compound  symmetry  system  functional  remark  volume [Å³/atom]  lab value
lithium bismuth iodide (LiBiI4)  Imma  +1% equibiaxial strain in (001)  PET-OMat-S (machine-learned potential)  -  41.1  -
Ni3S2  R32  -  MS2  -  13.0  volume = 13.60 Å³/atom (diffraction)
Cd4SSe3  Cm  uniaxially strained by +2% along [010]  Stillinger-Weber (force field)  -  27.2  -
o-HfO2  Pca21  uniaxially strained by +1% along [100]  GGA-PBEsol  -  11.0  unstrained HfO2 (P21/c): volume = 11.53 Å³/atom (diffraction)
Fe3Ir6GeSi2  P-3m1  -  MACE-MPA-0 (machine-learned potential)  -  13.8  -
hafnium zirconium nitride (HfZr2N3)  P-3m1  uniaxially strained by -1.2% along [11-20]  r²SCAN  -  11.8  -
L10 TiGa  P4/mmm  -2.4% biaxial strain in the (001) plane  GGA-PBEsol  -  14.7  -
LiCrAsBr  P3m1  -  GGA-PBE  -  19.5  -
vacancy-ordered double perovskite Rb2SnBr6  -  -2.25% equibiaxial strain in (001)  GGA-PBEsol  -  32.6  -
potassium lead phosphide (K4PbP2)  R-3m  -  GGA-PBEsol  -  37.1  -
Sn2GeSi  P-4m2  -0.5% equibiaxial strain in (001)  GFN1-xTB (tight binding)  -  27.8  -
rock salt YN  -  -  MACE-MPA-0 (machine-learned potential)  -  14.8  volume = 14.50 Å³/atom (diffraction)
AlB3N4  Imm2  at 6 gigapascals  GFN1-xTB (tight binding)  -  9.0  -
GeSb2S2Te2  R3m  +1% equibiaxial strain in (0001)  LDA  -  25.5  -
Sn3Ge2SiN8  Pm  -1.5% uniaxial strain along [100]  GGA-PBE  -  14.1  -
KCu2TaSe4  Ama2  -1% biaxial strain in the (010) plane  r²SCAN  -  26.0  unstrained KCu2TaSe4 (Ama2): volume = 25.52 Å³/atom (diffraction)
TaVO5  P21/m  -  r²SCAN  -  12.9  TaVO5 (Pnma): volume = 16.19 Å³/atom (diffraction)
TaSn3Se5Te3  Pm  -  PBE+D3(BJ)  -  27.0  -
vanadium niobium oxide (VNbO4)  Cmmm  uniaxially strained by -1.2% along [100]  MACE-MPA-0 (machine-learned potential)  -  11.5  -
Cd3SeTe2  P3m1  -1% uniaxial strain along [0001]  GGA-PBEsol  -  32.2  -
niobium zinc aluminum silicide (Nb4Zn3Al6Si3)  Pmm2  -1% equibiaxial strain in (010)  GGA-PBEsol  -  14.8  -
Zn2Hg2Se3Te  Pm  at 6 gigapascals  GGA-PBEsol  -  24.0  -
Ta-Os-Mg-Zn compound TaOsMgZn  P4mm  at 8 gigapascals  GGA-PBEsol  -  15.2  -
yttrium zirconium oxide (Y2ZrO5)  Pnma  uniaxially strained by +3% along [001]  GGA-PBEsol  -  14.2  -
cubic diamond (C)  -  -  rVV10  -  5.8  volume = 5.67 Å³/atom (303 K, diffraction)
MgCdZn2O4  Cm  -  GGA-PBEsol  -  12.9  -
In2GaAlS5O  Cm  -  GGA-PBEsol  -  18.9  -
InBP2  R3m  at 3 gigapascals  PBE+D3  -  17.6  -
palladium platinum aluminum germanide (Pd3PtAl3Ge)  R3  +1.6% equibiaxial strain in (0001)  PET-OMAD-S (machine-learned potential)  -  14.7  -
Ba2Ti2Se3Te3  P-6m2  -  GGA-PBE  -  29.7  -
Si3As4  P31c  -  PET-MAD-S 1.6+D3(BJ) (machine-learned potential)  -  22.8  -
Cd  R-3m  -  vdW-DF-cx  doubtful: it relaxed to a cell whose proportions differ from the given one's by over 8%  21.1  Cd (P63/mmc): volume = 21.59 Å³/atom (diffraction)